At the GLLB-SC level, an atomically thin sheet of Mo2 Se3 Te1 [No. 26] (1 layer) shows a calculated energy gap of 1.98 eV. As measured, Mo2 Se3 Te1 (alloy, P63/mmc) has an optical gap of 1.42 eV (1 layer, photoluminescence peak).
At the HSE06@PBE level, the O2 Si1 (110) surface [No. 82] (6.3 Å film) shows a calculated energy gap of 5.34 eV. As measured, bulk O2 Si1 (amorphous, fused silica) has a band gap of 9.0 eV (298 K).
According to GLLB-SC, the Na2 O3 Te1 (100) surface [No. 28] (21.2 Å film) has a calculated energy gap of 4.62 eV.
At the PBE0@PBE level, the (10-10) surface of Sr2MgH6 [P-3m1] (4.7 Å film) shows a calculated energy gap of 2.64 eV.
According to PBE0@PBE, the Mg1 O2 Zn1 (010) surface [No. 8] (6.5 Å film) has a calculated energy gap of 4.64 eV. In the lab, Mg0.5Zn0.5O (alloy) shows a band gap of 4.5 eV (film, metastable solid solution).
At the HSE06@PBE level, the wurtzite ZnS (11-20) surface [No. 186] (3.8 Å film) shows a calculated energy gap of 4.24 eV. Measurements on bulk ZnS (2H, P63mc) find a band gap of 3.91 eV (2 K, gap at Gamma).
At the HSEsol level, ScInAlGaO6 [R3] shows a calculated energy gap of 4.70 eV.
According to r2SCAN, the Cs2 O1 (11-20) surface [No. 166] (8.5 Å film) has a calculated energy gap of 0.86 eV. In the lab, bulk Cs2 O1 (R-3m) shows a band gap of 2.0 eV (approximate).
At the PBEsol level, the Mg3 Se4 Zn1 (11-20) surface [No. 166] (5.7 Å film) shows a calculated energy gap of 0.00 eV.
At the PBEsol level, the Ni2 Pd1 (11-20) surface [No. 164] (5.2 Å film) shows a calculated energy gap of 0.00 eV.
At the PBE+D3(BJ) level, LiI [P63mc] shows a calculated energy gap of 4.41 eV. In experiments on LiI (P63mc), the optical gap is 6.12 eV (film, exciton spectrum).
At the HSE06@PBE level, the N2 O1 Si2 (110) surface [No. 36] (14.2 Å film) shows a calculated energy gap of 5.18 eV.
At the PBE+D3 level, MgGeAs2 [I-42d] shows a calculated energy gap of 0.73 eV.
At the HSE06@PBE level, a sheet of Sb2Te3 [Pnma] (2 layers) shows a calculated energy gap of 0.83 eV. When bulk Sb2Te3 (R-3m) is measured, the band gap is 0.28 eV.
According to LDA, the hexagonal GeO₂ (0001) surface (5.8 Å film) has a calculated energy gap of 1.95 eV. Experimentally, bulk GeO2 (hexagonal, quartz type, P3121) has a band gap of 6.6 eV.
At the PBE0@PBE level, monoclinic InSe [C2/m] shows a calculated energy gap of 2.23 eV. When InSe (layered) is measured, the band gap is 1.29 eV (indirect).
At the LDA+SOC level, a sheet of HfZrSe2Te2 [P2/m] (2 layers) shows a calculated energy gap of 0.00 eV.
According to r2SCAN, the (100) surface of Ni3Te2 [P21/m] (12.2 Å film) has a calculated energy gap of 0.00 eV.
At the PBE level, the O4 Ti1 Zr1 (100) surface [No. 119] (5.9 Å film) shows a calculated energy gap of 2.63 eV. Measurements on bulk O4 Ti1 Zr1 (alloy, Pbcn) find a band gap of 3.65 eV (diffuse reflectance at room temperature).
According to LDA (VWN), ε-Cu₃Sn [No. 59] has a calculated energy gap of 0.00 eV. In the lab, Cu3Sn (Cmcm) shows a band gap of 0 eV (metallic, no gap).
According to HSE06@PBE, Al3 As4 Ga3 Sb2 [No. 8] has a calculated energy gap of 1.34 eV.
At the PBEsol level, the Mg5 O6 Zn1 (100) surface [No. 12] (6.3 Å film) shows a calculated energy gap of 3.01 eV.
According to HSE06@PBE, Al3 As5 Ga1 In2 Sb1 [No. 8] has a calculated energy gap of 1.18 eV.
At the HSE06@PBE level, an atomically thin sheet of 2H-WTe₂ (2 layers) shows a calculated energy gap of 1.46 eV. Experimentally, WTe2 (1T', 6-layer polytype) has a band gap of 0.06 eV (quantum spin Hall monolayer on bilayer graphene/6H-SiC, ARPES).
According to HSE06@PBE, CaWO4 [I41/a] has a calculated energy gap of 5.85 eV.
At the r2SCAN level, Ag1 In5 Li2 [No. 139] shows a calculated energy gap of 0.00 eV.
According to PBE0@PBE, O5 Ta2 [No. 59] has a calculated energy gap of 4.76 eV. When O5 Ta2 (phase not stated) is measured, the band gap is 4.0 eV (approximate).
According to HSE06@PBE, Al3GaN4 [P-43m] has a calculated energy gap of 4.61 eV. As measured, Al3GaN4 (alloy, P63mc) has a band gap of 5.2 eV (film, doped, 295 K, photoluminescence).
At the HSE06@PBE level, Sb3GaSeS3Te2 [Cm] shows a calculated energy gap of 0.74 eV.
At the LDA level, As2 Ba1 Zn2 [No. 62] shows a calculated energy gap of 0.00 eV. In experiments on As2 Ba1 Zn2 (tetragonal ThCr2Si2-type (beta), I4/mmm), the band gap is 0.23 eV (ceramic, four-probe dc conductivity).
At the PBE level, an atomically thin sheet of Pd2 Pt2 S3 Se4 Te1 shows a calculated energy gap of 1.31 eV.
According to PBEsol0, Pd1 Te2 [No. 205] has a calculated energy gap of 0.00 eV. In experiments on Pd1 Te2 (P-3m1), the band gap is 0 eV (a metal, no gap).